PtAgCu2 (No. 25), Mn_{Cu} (next to 2 Ag, 6 Cu and 4 Pt), Mn doping level: 25% by r²SCAN => lattice constant a 2.784 Å, lattice constant b 3.790 Å, lattice constant c 5.466 Å, mean distance from the doped site to its 12 nearest neighbours 2.717 Å, change in volume per atom 2.896 %
aragonite-type strontium carbonate by GGA-PBE => lattice constant a 6.144 Å, lattice constant b 5.156 Å, lattice constant c 8.481 Å, density 3.650 g/cm³, mean distance to the nearest neighbour 1.556 Å, shortest distance between two atoms 1.296 Å [lab value: a = 6.023 Å (powder X-ray diffraction, on the paper's own axes), density = 3.78 g/cm³ (strontianite, from specific gravity)]
beta-Si3N4 (P63/m), O substituting for N (site 1 of 2), 1 in 16 by GGA-PBE => lattice constant a 7.620 Å, lattice constant c 2.981 Å, mean distance from the doped site to its 3 nearest neighbours 1.818 Å, change in volume per atom 0.809 %
ZnSnSi2O7 (No. 5), B_{Si}, site fraction 1/6 by GGA-PBEsol => lattice constant a 6.545 Å, lattice constant b 8.250 Å, lattice constant c 4.670 Å, mean distance from the doped site to its 4 nearest neighbours 1.474 Å, change in volume per atom -1.911 %
herzenbergite (tin monosulfide), Ga_{Sn}, Ga doping level: 25% by rev-vdW-DF2 => lattice constant a 10.59 Å, lattice constant b 3.761 Å, lattice constant c 4.788 Å, mean distance from the doped site to its 3 nearest neighbours 2.432 Å, change in volume per atom -3.423 %
WGeSi (No. 107) by GGA-PBEsol => lattice constant a 3.257 Å, lattice constant c 8.013 Å, density 11.12 g/cm³, mean distance to the nearest neighbour 2.628 Å, shortest distance between two atoms 2.626 Å
AlB2N2P (Imm2) by GGA-PBEsol => lattice constant a 2.662 Å, lattice constant b 2.928 Å, lattice constant c 13.91 Å
Al2AsSb (No. 160), Si_{Al} (next to 1 As and 3 Sb), +1.5% biaxial strain in the (0001) plane (cubic {111}), 1 in 14 substituted by DFT-LDA => lattice constant a 4.225 Å, lattice constant c 20.14 Å, mean distance from the doped site to its 4 nearest neighbours 2.526 Å, change in volume per atom -0.673 %
MnNi3O4 (No. 10), Fe_{Mn}, site fraction 1/4 by GGA-PBEsol => lattice constant a 2.982 Å, lattice constant b 5.840 Å, lattice constant c 4.161 Å, mean distance from the doped site to its 6 nearest neighbours 2.071 Å, change in volume per atom -0.278 %
TiZr2N3 (No. 164) by GGA-PBE => lattice constant a 3.175 Å, lattice constant c 7.732 Å
RuAl2 (No. 139), Au_{Ru}, site fraction 1/9 by GGA-PBE => lattice constant a 3.196 Å, lattice constant c 8.390 Å, mean distance from the doped site to its 14 nearest neighbours 2.860 Å, change in volume per atom 1.876 %
LiInTa2N4 (I-4m2) by GGA-PBEsol => lattice constant a 4.351 Å, lattice constant c 8.913 Å